According to DFT-LDA, a two-dimensional (2D) nanosheet of VSnS₄ (space group P2/m) (number of layers: 1) has an E_vac − E_F of 6.06 eV.

At the r2SCAN meta-GGA level, the (111) surface of Cs2PtI6 (space group Fm-3m) (19.5 Å film) shows a mean distance to the closest neighbouring atom of 2.999 angstrom, a film thickness measured between the outermost atomic centers of 16.51 angstrom and a minimum distance between any two atoms of 2.698 angstrom.

At the PBE+D3(BJ) level, SnGeBi4Te8 (space group Cm) shows a theoretical electronic band gap of 0.20 eV.

At the AM05 level, ordered In₀.₅Ga₀.₅Sb(010) surface (space group Cm) (slab thickness = 14.1 Å) shows an electronic density of states near the Fermi level (within about 0.2 eV) of 0.413 states/eV per atom.

According to HSE06 hybrid DFT, wurtzite CdS (space group P63mc) has a theoretical smallest direct gap of 2.297 eV. As measured, CdS (P63mc) has a band gap of 2.5 eV (wurtzite).

According to DFT-LDA, the point defect Ge_Si (next to 2 Co, 2 Ni and 6 Si) in CoNi₃Si₈ (space group Cmmm) (12.5% Ge doping) has an electronic density of states near the Fermi level (within about 0.4 eV) of 0.210 states/eV per atom.

At the WC level, the neutral point defect V_Ge in rutile germanium dioxide (24-atom supercell) shows a theoretical largest energy gap near the Fermi level of 1.599 eV and a theoretical HOMO-LUMO gap of 0.000 eV. Experimentally, undoped GeO2 (rutile, P42/mnm) has a band gap of 4.68 eV (10 K, optical absorption).

According to PBE+D3(BJ), a neutral Se-on-W antisite (next to 3 S and 3 Se) in WSeS (space group P-6m2) (36-atom cell) has a theoretical HOMO-LUMO gap of 0.000 eV.

At the r2SCAN meta-GGA level, the (001) surface of Ni3Sn4 (space group C2/m) (15.0 Å film) shows an electronic density of states near the Fermi level (within about 0.2 eV) of 0.544 states/eV per atom.

At the DFT (PBE) level, BiSi₂NbO₈(100) surface (space group I-4m2) (slab thickness = 6.9 Å) shows a mean distance to the closest neighbouring atom of 1.730 angstrom, a film thickness measured between the outermost atomic centers of 5.898 angstrom and a minimum distance between any two atoms of 1.603 angstrom.

At the DFT (PBEsol) level, the point defect Ge_Sb (site 5 of 5) in ordered Ga₀.₆In₀.₄Sb (space group R3m) (5% Ge doping) shows an electronic density of states near the Fermi level (within about 0.4 eV) of 0.108 states/eV per atom.

According to DFT (PBEsol), MoRh(11-20) surface (space group P-6m2) (slab thickness = 5.5 Å) has a surface formation energy of 2.94 J/m².

According to PBEsol+D3, the neutral point defect V_Al (site 1 of 4) in Al₈C₃Si₃ (space group P-1) (28-atom supercell, elemental reference states) (remark: doubtful: it includes the strain energy of another functional's geometry) has a defect formation enthalpy ΔH_f of 0.70 eV.

According to r2SCAN meta-GGA, the point defect Cd_Sn in AgCu₂Sn (space group P-6m2) (on 1 of 8 sublattice sites) has an a-axis lattice constant of 4.115 angstrom, a unit-cell parameter c of 4.844 angstrom, an average distance from the dopant site to its 6 nearest neighbors of 2.716 angstrom and a change in cell volume per atom of 0.022 %.

At the MACE-MPA-0 (machine-learned potential) level, CoPtSi₂ (space group P2₁) (remark: without LO-TO splitting) shows a top zone-centre optical mode of 341 cm^-1.

According to PET-OMat-S (machine-learned potential), the point defect In_Al (4-fold site) in SrAl₄ (space group I4/mmm) (on 1 of 20 sublattice sites) has a substitutional energy of 0.06 eV.

At the DFT (PBEsol) level, ordered Ge₀.₅Sn₁.₅SiN₄ (space group Pm) shows an incompressibility of 148 GPa.

At the PBE+D4 level, the (110) surface of beta-cristobalite SiO2 (space group I-42d) (12.5 Å film) shows an IP of 8.40 eV. As measured, SiO2 (amorphous) has an ionisation energy of 9.4 eV.

According to r2SCAN+rVV10, Sn4Si4C5Ge3 (space group Pm) has an electronic density of states near the Fermi level (within about 0.4 eV) of 0.119 states/eV per atom.

At the TPSS level, zinc-blende aluminum phosphide(110) surface (space group F-43m) (slab thickness = 9.6 Å) shows an IP of 5.77 eV.

According to DFT-LDA, SnGe₄Si (space group P3m1) has a theoretical electronic band gap of 0.00 eV.

According to PBE+D3(BJ), ordered Ge₀.₅Si₀.₅O₂(001) surface (space group P2₁) (slab thickness = 21.4 Å) has an EA of 5.52 eV.

According to PBE+D3(BJ), the point defect Re_Mo in ordered Mo₀.₅W₀.₅S₂ (space group P-6m2) (biaxial ε_∥ = -1% on (0001), doping level 1/4) has an a-axis lattice constant of 3.119 angstrom, a unit-cell parameter c of 12.10 angstrom, an average distance from the dopant site to its 6 nearest neighbors of 2.389 angstrom and a change in cell volume per atom of -0.410 %.

At the LDA (VWN) level, ordered Al₀.₅In₀.₅GaO₃ (space group R3) (remark: doubtful: it includes the strain energy of another functional's geometry) shows a ΔE_mix vs. R3 AlGa₃O₆ and R3 AlIn₃O₆ of 13.08 meV/atom.

According to DFT (PBEsol), the neutral point defect V_O in cubic perovskite calcium titanate (40-atom supercell) has a theoretical largest energy gap near the Fermi level of 2.167 eV and a theoretical HOMO-LUMO gap of 0.000 eV. Experiment gives undoped CaTiO3 (perovskite, Pnma) a band gap of 3.56 eV.

At the DFT (PBE) level, ordered Hf₀.₂₅Zr₀.₂₅Ti₀.₅O₂ (space group I-4m2) shows a maximum phonon frequency at Γ (simulation cell) of 883.9 cm^-1.

According to r2SCAN meta-GGA, monoclinic Ba₂BiTaO₆(010) surface (slab thickness = 12.2 Å) has an EA of 2.40 eV.

At the RPBE level, In4Y2ScAlN8 (space group P3m1) shows a CBM effective mass of 0.18 m_0.

At the DFT (PBEsol) level, KAlTe₂(101) surface (space group I4/mcm) (slab thickness = 5.3 Å) shows a theoretical smallest direct gap of 2.365 eV.

At the revPBE level, the (100) surface of rutile SnO2 (space group P42/mnm) (7.2 Å film) (remark: doubtful: it includes the strain energy of another functional's geometry) shows a surface formation energy of 0.91 J/m².

At the DFT-LDA level, a two-dimensional (2D) nanosheet of PbBr₂ (lead bromide) (space group Cmce) (number of layers: 1) shows an EA of 4.61 eV.

At the r2SCAN meta-GGA level, the neutral point defect V_As in In₃P₂As (space group P3m1) (24-atom supercell) (remark: doubtful: the moment doesn't fit the electron count, so bands are partly filled on this k-mesh) shows a M_tot per cell of 0.564 Bohr magnetons and a largest on-site spin moment of 0.039 Bohr magnetons.